Task: estimate the HISS result for HfTiSi [P4/nmm] (+2.4% uniaxial strain along [110]) (remark: without LO-TO splitting).
Answer: highest zone-center phonon frequency 373 cm-1

Q: What does rigid-ion Morse (force field) give for MgZn2O3 [I-4m2] ((110) plane strained biaxially by -0.75%)?
A: The energy relative to the unstrained cell is 0.317 meV/atom and the mean in-plane stress, positive in tension is -0.584 GPa.

Task: estimate the r2SCAN result for Ga4AlP3NSb [Cm].
Answer: volume 19.5 Å³/atom

Q: What does PET-MAD-S 1.6 (machine-learned potential) give for Ti2VPd [P42/mmc]?
A: The formation energy is -0.26 eV/atom.

Q: What does HSE12s give for MgPtGa3 [I4mm]?
A: The computed band gap is 0.00 eV.

Task: estimate the r2SCAN result for Al4Se3S2 [C2/m] (cell parameters taken from In4Se3S2).
Answer: density of states within about 0.2 eV of the Fermi level 0.271 states/eV per atom

Task: estimate the HSE06 result for ordered In0.25Ga0.75N [R3m] (+0.75% [1-100]/[11-20] shear strain).
Answer: computed band gap 1.74 eV
As measured, In0.25Ga0.75N (alloy, wurtzite, P63mc) has a band gap of 2.71 eV (film, spectroscopic ellipsometry).

Q: What does HSE06 give for ordered VS0.5Te1.5 [P-3m1]?
A: The net magnetic moment is 0.35 μB/atom.

Q: What does r2SCAN give for SnS2 (tin disulfide) [Fd-3m]?
A: The static dielectric constant is 12.6.
As measured, SnS2 (P-3m1) has a static permittivity of 17.8 (in the basal plane).

Task: estimate the HSE06 result for Y2Zn6Sn [P-3m1] (remark: doubtful: it includes the strain energy of another functional's geometry).
Answer: formation energy -0.33 eV/atom

Q: What does GFN1-xTB (tight binding) give for ordered Sc0.25In0.75N [P-43m] (remark: without LO-TO splitting)?
A: The highest zone-center phonon frequency is 581 cm-1.

Task: estimate the vdW-DF3-opt1 result for ordered ZrTe0.25Se0.75 [I4mm].
Answer: formation energy -1.22 eV/atom

Task: estimate the PBEsol result for CoNiGeSi3 [R3m] (+0.8% strain applied along the [0001] axis).
Answer: lowest optical phonon at the zone centre (negative if imaginary) 103.3 cm⁻¹

Q: What does r2SCAN give for purple gold (AuAl2) ((111) biaxial strain, ε∥ = -1.5%, ε⊥ = 0)?
A: The mean distance to the nearest neighbour is 2.574 Å, the shortest distance from Al to its first shell of neighbours is 2.574 Å and the longest distance from Al to its first shell of neighbours is 2.585 Å.

Task: estimate the MACE-MPA-0+D3(BJ) (machine-learned potential) result for C5N4 [R3c] (remark: without LO-TO splitting).
Answer: highest zone-center phonon frequency 2288 cm-1

Task: estimate the SCAN+rVV10 result for BaAl2O4 (barium aluminate) [Ama2] ((001) plane strained biaxially by -1%).
Answer: computed band gap 4.42 eV
When unstrained BaAl2O4 (P63) is measured, the band gap is 5.8 eV (approximate).